According to PBE, the (110) surface of YCu (Pm-3m) (7.3 Å film) has a γ_surf of 1.10 J m-2.
At the revPBE level, a neutral Al vacancy in GaAlP2 (P-4m2) (32-atom cell, from the pure elements) (remark: doubtful: it includes the strain energy of another functional's geometry) shows an E_f of 4.69 eV.
At the PBE level, a (001) film of Au (about 10 Å thick, with Cu for the outermost Au) shows a work function φ of 4.21 eV.
At the PBE level, substitutional cobalt on the nickel site (Co_Ni) (site 2 of 2) in Fe₃Ni₂ (P4/mmm, tetragonal) (25% Co) shows a DOS within ~0.4 eV of EF of 0.937 states/eV per atom, a spin polarization near EF of -40.08 %, a total spin moment ms of the cell of 18.87 μB and a largest atomic spin magnetic moment of 2.647 μB.
According to PBEsol, a two-dimensional crystal of ZrTiSe₄ (under +0.5% of biaxial strain in its plane) has a work function φ of 5.37 eV.
At the EAM (force field) level, TiWMoNi (F4̄3m, cubic) shows a lowest zone-center optical phonon frequency (negative if imaginary) of 179.8 cm^-1.
According to PBEsol, the (001) surface of AgReO4 (I41/a) (5.8 Å film) has a conduction band minimum below the vacuum level of 5.26 eV.
At the SevenNet-l3i5 (machine-learned potential) level, the WMoSi₄ (010) surface (P2₁/m, monoclinic) (6.8 Å film) shows a γ_surf of 1.64 J m-2.
At the PBE+D3(BJ) level, WSSe (P3m1, trigonal) shows a calculated largest gap near EF of 0.673 eV and a calculated occupied-unoccupied gap of 0.673 eV. In the lab, WSSe (P3m1) shows an optical gap of 1.9 eV (film, 1 layer, 0 K, photoluminescence).
At the HSE06 level, Cd₂TeSe (P4̄m2, tetragonal) shows a calculated band gap of 1.26 eV.
According to HSEsol, Sn3PtSe8 (P-3m1) has a calculated largest gap near EF of 0.447 eV and a calculated occupied-unoccupied gap of 0.447 eV.
At the PBE level, the half-Heusler TaCoSb (110) surface (4.2 Å film) shows a nearest-neighbor distance averaged over all atoms of 2.425 Å, a slab thickness between the outermost nuclei of 2.654 Å and a minimum nearest-neighbour distance of 2.332 Å.
According to PET-OMat-S (machine-learned potential), the Ag₃Sb (100) surface (Pmmn, orthorhombic) (4.8 Å film) has a γ_surf of 0.45 J m-2.
According to HSE06, galena (lead sulfide) (Fm3̄m, cubic) has a calculated largest gap near EF of 0.730 eV and a calculated occupied-unoccupied gap of 0.730 eV. Measurements on PbS (Fm-3m) find a band gap of 0.41 eV (bulk).
At the r2SCAN level, substitutional tantalum on the hafnium site (Ta_Hf) (site 1 of 2) in Hf₂MoSiC₄ (P3m1, trigonal) (1 in 8) shows a DOS within ~0.4 eV of EF of 0.495 states/eV per atom.
According to PBE, HgZn₂S₂Se (P3m1, trigonal) has a unit cell dimension a of 4.002 Å and a cell length c of 20.24 Å.
According to PBEsol, substitutional strontium on the potassium site (Sr_K) in potassium tetrachloropalladate(II) (K₂PdCl₄) (P4/mmm, tetragonal) (1 in 8) has a calculated largest gap near EF of 1.732 eV and a calculated occupied-unoccupied gap of 0.000 eV. Measurements on undoped K2PdCl4 (P4/mmm) find an optical gap of 1.83 eV (single crystal, 8 K, optical absorption).
According to PBEsol, the (110) surface of zinc-blende CdS (F-43m) (12.4 Å film) has a VBM depth below vacuum of 5.99 eV. As measured, CdS (phase not stated) has an ionisation energy of 6.7 eV (single crystal, (110) face, 1x1 surface).
According to r2SCAN, GeSi₃C₃Sn (P3m1, trigonal) (remark: doubtful: it includes the strain energy of another functional's geometry) has a ΔHf of 0.36 eV atom⁻¹.
According to PBEsol, a (010)-cut slab of Cu₂Al₃ (about 9 Å thick ({331} on the underlying cubic axes), with Sn for the outermost Al) has a work function φ of 4.23 eV.
According to r2SCAN+D3(BJ)-ATM+SOC, substitutional arsenic on the selenium site (As_Se) in MoReS₃Se (P3m1, trigonal) (1 in 4) (remark: doubtful: the cells may differ in a second way, such as a distortion that only some of them made, so their differences needn't come from the stated change) has a DOS within ~0.4 eV of EF of 0.257 states/eV per atom.
According to PBE, substitutional tantalum on the hafnium site (Ta_Hf) (site 1 of 2) in D024 HfPd₃ (8.33% Ta) has a DOS within ~0.4 eV of EF of 0.186 states/eV per atom.
At the r2SCAN level, a neutral tellurium vacancy defect (Vac_Te) (next to 4 Cd and 2 Sn) in Pb₂CdSn₃Te₆ (P4/mmm, tetragonal) (24-atom cell, from the pure elements) (remark: doubtful: it includes the strain energy of another functional's geometry) shows an E_f of 2.29 eV.
At the PBE level, substitutional hafnium on the titanium site (Hf_Ti) in TiCuSb (P6₃/mmc, hexagonal) (1 in 12) shows a DOS within ~0.4 eV of EF of 0.951 states/eV per atom.
At the WC level, Al₂Cu (P3̄m1, trigonal) shows a DOS within ~0.4 eV of EF of 0.271 states/eV per atom.
According to PBE, the (11-20) surface of delta-WN (P-6m2) (8.6 Å film) has a nearest-neighbor distance averaged over all atoms of 2.137 Å, a slab thickness between the outermost nuclei of 7.040 Å and a minimum nearest-neighbour distance of 2.096 Å.
At the PBE level, a neutral C-on-Si antisite in Si4GeC3 (P-43m) (32-atom cell, from the pure elements) shows an E_f of 3.11 eV.
According to r2SCAN+SOC, a two-dimensional crystal of In₄Te₂SeS (Pm, monoclinic) (1 layer) has a VBM depth below vacuum of 5.81 eV.
According to PBE0, a neutral Cu interstitial in CaCN2 (R-3m) (52-atom cell) has a calculated largest gap near EF of 2.585 eV, a calculated occupied-unoccupied gap of 1.685 eV, a total spin moment ms of the cell of 1 μB and a largest atomic spin magnetic moment of 0.038 μB.
At the MACE-MPA-0 (machine-learned potential) level, the (010) surface of RuCoNi (P21/m) (6.4 Å film) shows a γ_surf of 2.52 J m-2.
According to PBE+D3(BJ), a sheet of HfSn2Se6 (C2/m) (1 layer) has a cleavage energy Ecl of 0.37 J m-2.
At the PBEsol level, substitutional aluminum on the germanium site (Al_Ge) (site 2 of 3) in Ge₃Si₂C (P3m1, trigonal) (16.7% Al) shows a DOS within ~0.4 eV of EF of 0.162 states/eV per atom.